Computed values

[HSE] CuIn (P6_3/mmc), +1.5% uniaxial strain along [1-100] (remark: doubtful: the k-mesh, or the interpolation on it, may be too coarse): strain energy E_s = 1.199 meV atom⁻¹, uniaxial tensile stress (negative in compression) = 0.881 GPa
[GGA-PBEsol] HgGa2S2Se2 (C2), +1.5% shear strain between [100] and [010] (remark: doubtful): ε_s = 12.5
[r2SCAN+SOC] HfTaN (P4/nmm): V/N = 14.1 A^3/atom
[r2SCAN+D3(BJ)] zirconium disulfide (ZrS2) (R-3m), at 2 GPa: a = 3.645 angstrom, length of lattice vector c = 17.24 angstrom, theoretical density = 3.901 g/cm^3, mean NN distance = 2.551 angstrom, shortest S nearest-neighbour distance = 2.551 angstrom, first-shell S bond distance (max.) = 2.551 angstrom [measured: ZrS2 (phase not stated) at ambient pressure: density = 3.87 g/cm³ (hexagonal)]
[GGA-PBEsol] Li2PbGeS4 (I-42m), -2.4% uniaxial strain along [001]: strain energy E_s = 1.458 meV atom⁻¹, uniaxial tensile stress (negative in compression) = -1.003 GPa
[GGA-PBEsol] Ta2Ni3Ir (R-3m), on the lattice of Ta2CoNi3 (remark: without LO-TO splitting): top zone-centre optical mode = 443 cm-1
[SOGGA11] TiV5C4N2 (C2): formation energy per atom = -0.90 eV/atom
[SevenNet-0 (machine-learned potential)] CuSc2O (R3m), +3% biaxial strain in the (0001) plane, other dimensions held: strain energy E_s = 13.25 meV atom⁻¹, mean in-plane normal stress in the tension-positive convention = 4.854 GPa
[r2SCAN0] HfPbO4 (Pmmm): calculated E_g^dir = 2.730 eV
[GGA-PBEsol] WCoIr (Imm2): net spin moment = 0.26 Bohr magnetons per atom
[vdW-DF3-opt2] LaYSeTe (R3m): formation energy per atom = -1.73 eV/atom
[GGA-PBEsol] Pd4Ga (Cmmm): Debye temperature Θ_D from the average sound velocity = 293.2 K
[LDA] Ti2TaVGe2 (P-4m2): near-Fermi-level density of states (DOS, window half-width ≈ 0.2 eV) = 0.539 states/eV per atom
[MS-B86bl] PrNiB2 (Amm2) (remark: not the ground state): V/N = 14.6 A^3/atom
[GGA-PBEsol] Hf2N2O (I4/mmm): arithmetic mean of the Voigt and Reuss shear moduli = 43.73 GPa, isotropic Young's modulus in the Voigt–Reuss–Hill (VRH) scheme = 120.8 GPa, C11 = 210.4 GPa, C12 = 147.1 GPa, C13 = 136.5 GPa
[RPA@r2SCAN] TaVMoRu (P4mm): formation energy per atom = -0.30 eV/atom
[HSE] LaCuO2 (P6_3/mmc), +0.5% biaxial strain in the (0001) plane: calculated E_g^dir = 3.950 eV
[HSE] YScGa (P4/nmm): formation energy per atom = -0.55 eV/atom
[r²SCAN] InGa3N4 (Amm2): calculated E_gap = 1.15 eV [measured: InGa3N4 (alloy, P63mc): band gap = 2.55 eV (film, 105 nm, 295 K, optical transmission)]
[LDA] Sc4NbTe4 (C2/m), on the lattice of Sc4SbTe4: near-Fermi-level density of states (DOS, window half-width ≈ 0.2 eV) = 0.636 states/eV per atom
[GGA-PBEsol] HgGe2ZnTe4 (C2/m): V/N = 25.1 A^3/atom
[HSE] NaRa2O6Cl (Fm-3m): Hill-averaged Poisson ratio = 0.283, longitudinal sound velocity v_l (polycrystalline) = 4.491 km/s, polycrystalline shear wave velocity = 2.471 km/s, Debye temperature Θ_D from the average sound velocity = 341.6 K
[PET-OMAD-S (machine-learned potential)] InGa6As5Sb2 (Imm2), -2% biaxial strain in the (001) plane (remark: without LO-TO splitting): top zone-centre optical mode = 263 cm-1
[RPA@r2SCAN] KRbH2I4 (I422): mixing energy relative to RbHI2 and KHI2 in the I4/mcm structure = 2.688 meV atom⁻¹